| formula | symmetry | system | experiment | method | remark | theoretical band gap [eV] |
|---|---|---|---|---|---|---|
| WMoRu5Rh | Amm2 | - | - | HISS+SOC | - | 0.00 |
| CdMg4S4Se | I-4m2, tetragonal | (110) biaxial strain, ε = -1.5% | - | hybrid DFT (HSE06) | - | 3.61 |
| barium titanium oxide | P2_1/m, monoclinic | - | BaTiO3 (P4mm): band gap = 3.2 eV (undoped) | CAM-B3LYP | - | 8.85 |
| Mg2Cd2SeTe3 | Fmm2, orthorhombic | - | - | GW (G0W0@HSE06) | - | 2.69 |
| AlIn2AuO6 | P-1, triclinic | - | - | hybrid DFT (HSE06) | - | 3.42 |
| WNb2AlC2 | P3m1 | - | - | HSEsol | - | 0.00 |
| Na3AsS4 | Pmn21 | - | - | hybrid DFT (HSE06) | - | 3.47 |
| NiAs-type scandium monotelluride | P6_3/mmc, hexagonal | uniaxially strained by +2% along [1-100] | - | HISS | - | 0.00 |
| Ga2AlAs3 | I-4m2, tetragonal | - | - | DD-RSH-CAM | - | 1.70 |
| LuYTl2Te3S | Pm, monoclinic | - | - | TPSS | - | 0.98 |
| In2Al2P3As | P-4m2, tetragonal | uniaxially strained by +1.5% along [110] | - | hybrid DFT (HSE06) | - | 1.85 |
| PtAl4 | R-3m, rhombohedral | - | - | HISS | - | 0.00 |
| Al2AsBi | I-42d, tetragonal | lattice fixed to that of Ga2AsBi | - | hybrid DFT (HSE06) | - | 1.35 |
| Hg4ZnS5 | R3m, rhombohedral | - | - | r2SCAN+rVV10+SOC | doubtful: the gap is so narrow that the bands may be crossed or inverted | 0.02 |
| Li5AgCu4 | Cmmm, orthorhombic | - | - | r2SCAN+rVV10 | - | 0.00 |
| HfSn2S6 | R-3, rhombohedral | 0.5 GPa | - | HSE06+D3(BJ) | - | 1.33 |
| wurtzite gallium(III) phosphide | - | (11-20) biaxial strain, ε = -1.5% | GaP (wurtzite, P63mc): band gap = 2.13 eV (nanostructure, 4 K) | hybrid DFT (HSE06) | - | 1.89 |
| TaNbRu3 | Cmcm, orthorhombic | - | - | HSEsol+SOC | - | 0.00 |
| HgCd3STe3 | P3m1 | on the lattice of HgZn3STe3 | - | hybrid DFT (HSE06) | - | 0.79 |
| MgZnSSe | P-4m2, tetragonal | (001) biaxial strain, ε = +1% | - | DFT (r2SCAN) | - | 2.70 |
| NaH3N3C3O3Cl | R3m, rhombohedral | - | - | AM05 | - | 4.80 |
| LaY3O4Br2I2 | I4mm, tetragonal | - | - | HSE06+D3(BJ) | - | 4.59 |
| SrMgO2 | P4/nmm | on the lattice of BaMgO2 | - | DFT (r2SCAN) | - | 3.28 |
| NaGaAs | C2/m, monoclinic | 6 GPa | - | DFT (r2SCAN) | - | 0.68 |